First-principles data

LDA run on TaNb3Au (Cmmm) (remark: doubtful: it includes the strain energy of another functional's geometry) finished: mixing enthalpy with respect to Fmmm Ta4Au and Fmmm Nb4Au = -7.802 meV atom⁻¹
SevenNet-l3i5 (machine-learned potential) run on Ta2VCN2 (Ama2) finished: atomic volume = 11.0 Å³/atom
HSE run on LaMnSi3 (Fmm2) finished: atomic volume = 17.3 Å³/atom
GAM run on A15 V3Ga (Pm-3n) finished: calculated bandgap = 0.00 eV [measured: band gap 0 eV (a metal, no gap)]
PET-OMat-S (machine-learned potential) run on Cd2Ge2P3Sb (C2) (remark: without LO-TO splitting) finished: highest-frequency Γ mode without LO–TO splitting = 345 cm^-1
WC run on Ba4SSe3 (Pmmm) finished: formation energy = -2.24 eV/atom
r²SCAN run on MgCd3S4 (P3m1), -1.5% [0001] uniaxial strain finished: average strain perpendicular to the loading direction = 0.491 %
r²SCAN run on LuCoH6 (R-3m), (0001)-plane biaxial strain: +2.25%, cell clamped out of plane finished: avg. NN distance rNN = 1.611 Å, shortest center-to-vertex distance in the Lu coordination polyhedron = 2.363 Å, longest Lu bond length in the first coordination shell = 2.363 Å
LDA run on PdCuIn2 (P4/mmm) finished: electronic DOS in a window of about ±0.2 eV centered on the Fermi energy = 0.279 states/eV per atom, average Fermi velocity = 9.589 10⁵ m/s
LDA run on Cu2HgSnSe2Te2 (Fmm2) (remark: doubtful: it includes the strain energy of another functional's geometry) finished: formation energy = -0.15 eV/atom
SevenNet-0 (machine-learned potential) run on Rh2NiIn4 (I4/mmm) finished: atomic volume = 18.7 Å³/atom
GGA-PBEsol run on TiPdAs (P-62m) finished: atomic volume = 15.3 Å³/atom
optB86b-vdW run on CuAsS (P-3m1), same cell size and shape as CuAsSe finished: electronic DOS in a window of about ±0.2 eV centered on the Fermi energy = 0.312 states/eV per atom
LDA (VWN) run on Ti2SiGe (Cmmm) finished: calculated bandgap = 0.00 eV
DD-RSH-CAM+SOC run on 2H-WSe2, +2.25% shear, axes [1-100] and [11-20] finished: calculated minimum direct energy gap = 1.782 eV [measured: WSe2 (P63/mmc): smallest direct gap 1.69 eV (as the energy of the A exciton, extrapolated to 0 K, by reflectance contrast spectroscopy, on a flake 20 nm thick)]
BEEF-vdW run on LaZr2Ni (P4/mmm) finished: electronic DOS in a window of about ±0.2 eV centered on the Fermi energy = 1.323 states/eV per atom, average Fermi velocity = 2.404 10⁵ m/s